Calculated properties

formula & symmetry & system & functional & remark & result & expt. \\
\hline
Li5AgO2S & P4/mmm & +0.75% uniaxial strain along [100] & PBE & - & hole mass (harmonic mean over directions) 1.152 m_e & - \\
CdSnAs$_{2}$ (cadmium tin diarsenide) & R$\bar{3}$m, rhombohedral & - & PBEsol & - & longitudinal speed of sound in a polycrystal 3.947 km/s; transverse speed of sound in a polycrystal 1.982 km/s; elastic Debye temperature 235.0 K & CdSnAs2 (I-42d): transverse speed of sound = 2.06 km/s, Debye temperature = 223 K (from elastic constants) \\
PtFe & Pm$\bar{3}$m, cubic & lattice fixed to that of MnFe & BLYP & - & net moment 1.6 μB/atom & unstrained PtFe (P4/mmm): saturation moment per atom = 1.7 μB (magnetization) \\
GaB$_{4}$N$_{5}$ & R3m, rhombohedral & +2% (10$\bar{1}$0) biaxial strain & PBEsol & - & mean electron mass 0.49 m_e & - \\
GaAlN2 & Pmn21 & at 4 GPa & HSE06@PBE & - & calculated band gap 4.5 eV & - \\
Bi$_{2}$VPO$_{8}$ & I$\bar{4}$, tetragonal & - & PBEsol & - & volume 12 Å³/atom & - \\
Ta$_{3}$VO$_{10}$ & Pm, monoclinic & external pressure of 5 GPa & PET-OMAD-S (machine-learned potential) & - & volume 13 Å³/atom & - \\
Ca2CdGe & Fmmm & - & PBE+D3(BJ) & - & calculated band gap 0.0 eV & - \\
KLaZrTiO$_{6}$ & P2/m, monoclinic & - & r2SCAN & - & energy of formation -3.4 eV/atom & - \\
SnGeO$_{3}$ & Amm2, orthorhombic & - & LDA & - & energy of formation -1.6 eV/atom & - \\
ZrSe$_{2}$ (zirconium(IV) selenide) & I4$_{1}$/amd, tetragonal & - & r²SCAN+D3(BJ) & - & energy relative to the P42/nmc structure -126.4 meV/atom & - \\
Sr$_{2}$HfMnO$_{6}$ & P4/mmm, tetragonal & uniaxial strain ∥ [001]: -2% & PBEsol & not the ground state & net moment 0.3 μB/atom & - \\
Pb$_{3}$LaTa$_{3}$O$_{12}$ & R3m, rhombohedral & - & PBEsol & - & lattice constant a 5.658 Å; lattice constant c 27.02 Å; density 9.943 g/cm³; mean distance to the nearest neighbour 2.062 Å; shortest distance from Pb to its first shell of neighbours 2.419 Å; longest distance from Pb to its first shell of neighbours 3.002 Å & - \\
low-cristobalite gallium(III) phosphate & - & uniaxial strain ∥ [010]: +0.8% & LDA & - & calculated band gap 4.3 eV & unstrained GaPO4 (P3121): band gap = 7.1 eV \\
TlCrVO$_{5}$ & Pmn2$_{1}$, orthorhombic & - & PBE+U & - & lattice constant a 3.856 Å; lattice constant b 7.198 Å; lattice constant c 10.64 Å & - \\
Cd7Ge & P4/mmm & - & PBEsol & - & lowest optical phonon at the zone centre (negative if imaginary) 30.11 cm⁻¹ & - \\
RhCo & R-3m & at 8 GPa & PBEsol & - & volume 12 Å³/atom & - \\
L12 TaRh$_{3}$ & - & - & LDA & - & density of states within about 0.2 eV of the Fermi level 0.518 states/eV per atom; mean Fermi velocity 5.454 10⁵ m/s & - \\
InGa$_{2}$P$_{3}$ & P6$_{3}$mc, hexagonal & - & r²SCAN+D3(BJ)-ATM & - & calculated smallest direct gap 1.313 eV & - \\
TiMoGe$_{2}$ & P$\bar{6}$m2, hexagonal & +0.8% (0001) biaxial strain & optB88-vdW & - & density of states within about 0.2 eV of the Fermi level 0.695 states/eV per atom; mean Fermi velocity 3.270 10⁵ m/s; energy relative to the unstrained cell 0.886 meV/atom; mean in-plane stress, positive in tension 0.824 GPa & - \\
PbZnTe$_{2}$ & R$\bar{3}$m, rhombohedral & - & PBEsol & - & volume 28 Å³/atom & - \\
Cd2SnZnO4 & Amm2 & - & LDA (VWN) & - & calculated band gap 0.2 eV & - \\
LiBiI$_{4}$ & Imma, orthorhombic & - & PW91 & - & calculated smallest direct gap 1.806 eV & - \\
Sn5GePb4 & Imm2 & - & LDA & - & volume 35 Å³/atom & - \\
PbCdSSe & P$\bar{6}$m2, hexagonal & external pressure of 6 GPa & LDA & - & volume 26 Å³/atom & - \\
In2AlP2Sb & I-4m2 & - & PBE & - & bulk modulus 56 GPa & - \\
hcp Fe & P63/mmc & +3% uniaxial strain along [11-20], other dimensions held & PET-OMAD-S (machine-learned potential) & without LO-TO splitting & top optical phonon 288 cm-1 & - \\
Ta$_{2}$NbSi$_{6}$ & C222, orthorhombic & - & MACE-MPA-0 (machine-learned potential) & - & shear modulus (Hill average) 154.3 GPa; Young's modulus (Hill average) 383.1 GPa; Poisson's ratio (Hill average) 0.241; longitudinal speed of sound in a polycrystal 7.557 km/s; transverse speed of sound in a polycrystal 4.415 km/s; elastic Debye temperature 597.5 K & - \\
Mn$_{3}$PtNi$_{2}$Sb$_{3}$ & P3m1, trigonal & - & r2SCAN & doubtful: it includes the strain energy of another functional's geometry & energy of formation -0.5 eV/atom & - \\
TaSnS$_{2}$Se$_{2}$ & P3m1, trigonal & -1.6% (0001) biaxial strain & PBE+D3(BJ) & - & volume 21 Å³/atom & - \\
ordered Sn$_{0.5}$Ge$_{0.5}$O & R$\bar{3}$m, rhombohedral & - & r2SCAN & - & volume 15 Å³/atom & - \\
m-zirconium(IV) oxide & - & - & PBE & - & energy relative to the fluorite structure -70.67 meV/atom & - \\